{"compound": "intermetallic La₃Pt₈Ga₃", "space_group": "C2/m, no. 12", "method": "r2SCAN", "bulk modulus B0 [GPa]": 129}
{"compound": "Mg₆Ni₁₆Ge₇ (magnesium nickel germanide)", "space_group": "Fm-3m, no. 225", "method": "r2SCAN", "bulk modulus B0 [GPa]": 150}
{"compound": "yttrium orthoaluminate perovskite", "method": "r2SCAN+rVV10", "bulk modulus B0 [GPa]": 213, "experiment": "bulk modulus = 192 GPa (isothermal equation of state from diffraction to 8.8 GPa)"}
{"compound": "TaFeB₃ (tantalum iron boride)", "space_group": "Cmcm, no. 63", "method": "r2SCAN", "bulk modulus B0 [GPa]": 269}
{"compound": "intermetallic YPt₄In₄", "space_group": "P6₃/mmc, no. 194", "method": "r2SCAN", "bulk modulus B0 [GPa]": 132}
{"compound": "CuZrSiAs", "space_group": "P4/nmm, no. 129", "method": "r2SCAN+rVV10", "bulk modulus B0 [GPa]": 137}
{"compound": "zinc metavanadate", "space_group": "Pbcn, no. 60", "method": "r2SCAN+rVV10", "bulk modulus B0 [GPa]": 170, "experiment": "ZnV2O6 (monoclinic ambient phase, C2/m): bulk modulus = 129 GPa (300 K, high-pressure synchrotron powder XRD)"}
{"compound": "Sc₅SbSe₄", "space_group": "R-3m, no. 166", "method": "r2SCAN", "bulk modulus B0 [GPa]": 83}